Computed values

We ran hybrid DFT (HSE06) on Cu incorporated on the Pd sublattice (Cu<sub>Pd</sub>) in K<sub>2</sub>PdF<sub>3</sub>Cl (Amm2) (1 out of 4) and found that its lattice constant a is 3.642 Å, its lattice constant b is 9.739 Å, its lattice constant c is 8.162 Å, its mean distance from the doped site to its 4 nearest neighbours is 1.973 Å and its change in volume per atom is -0.481 %.
We ran DFT (r2SCAN) on MgTiTa (P4/nmm) and found that its lattice constant a is 3.290 Å and its lattice constant c is 10.65 Å.
When Zr<sub>3</sub>Ta<sub>2</sub>WC<sub>6</sub> (P1) is calculated with DFT-PBEsol, the lattice constant a is 3.202 Å, the lattice constant b is 6.410 Å and the lattice constant c is 7.147 Å.
We ran DFT (r2SCAN) on RhNaF6 (#225) and found that its lattice constant a is 8.250 Å, its density is 2.838 g/cm³, its mean distance to the nearest neighbour is 1.913 Å and its shortest distance between two atoms is 1.864 Å.
We ran DFT-PBEsol on MnCoGa<sub>2</sub> (I4/mmm) and found that its lattice constant a is 3.855 Å and its lattice constant c is 6.581 Å.
When Ti incorporated on the Sc sublattice (Ti<sub>Sc</sub>) in ScMnRh<sub>2</sub> (P4/mmm) (1 out of 8) is calculated with DFT (r2SCAN), the lattice constant a is 4.373 Å, the lattice constant c is 3.151 Å, the mean distance from the doped site to its 8 nearest neighbours is 2.635 Å and the change in volume per atom is -0.667 %.
When Na3PoF (Pm-3m) is calculated with DFT (r2SCAN), the lattice constant a is 4.749 Å.
When BaHOCl (Pnma) is measured, a = 7.39, b = 4.437, c = 9.139 Å (295 K, X-ray diffraction, on the paper's own axes). We ran DFT (r2SCAN) on laurionite-type BaHOCl and found that its lattice constant a is 7.386 Å, its lattice constant b is 4.747 Å and its lattice constant c is 8.241 Å.
When N incorporated on the S sublattice (N<sub>S</sub>) (site 2 of 3) in Ta<sub>3</sub>MoS<sub>6</sub>Se<sub>2</sub> (Imm2) (1 out of 12) is calculated with r2SCAN+D3(BJ), the lattice constant a is 3.299 Å, the lattice constant b is 24.53 Å, the lattice constant c is 5.741 Å, the mean distance from the doped site to its 3 nearest neighbours is 2.019 Å and the change in volume per atom is -0.975 %.
When Cu incorporated on the Co sublattice (Cu<sub>Co</sub>) (site 1 of 2) in MgCo (Fd-3m) (1 out of 12) is calculated with DFT-PBEsol, the lattice constant a is 11.23 Å, the mean distance from the doped site to its 6 nearest neighbours is 2.430 Å and the change in volume per atom is 0.809 %.
We ran DFT (r2SCAN) on P incorporated on the N sublattice (P<sub>N</sub>) (next to 6 Hf) in Hf<sub>3</sub>ZrCN<sub>2</sub> (R3m) (1 out of 8) and found that its lattice constant a is 3.277 Å, its lattice constant c is 32.04 Å, its mean distance from the doped site to its 6 nearest neighbours is 2.445 Å and its change in volume per atom is 3.262 %.
We ran DFT (r2SCAN) on Be substituting for Ga (4-fold site) in β-Ga2O3 (C2/m) (1 in 16) and found that its lattice constant a is 12.19 Å, its lattice constant b is 3.016 Å, its lattice constant c is 5.777 Å, its mean distance from the doped site to its 4 nearest neighbours is 1.686 Å and its change in volume per atom is -1.666 %.